rev-vdW-DF2 gives a (100)-oriented surface of ordered Ge0.8Si0.2 [C2/m] (H-terminated 11.5 Å slab) a calculated Eg^dir of 1.041 eV. Measurements on Ge0.8Si0.2 (hexagonal (lonsdaleite, 2H) random alloy, P63/mmc) find a band gap of 0.57 eV (nanostructure, 4 K, photoluminescence).
HSE06@PBE predicts that Bi4PO4Cl [C2/m] has a calculated Eg^dir of 0.986 eV.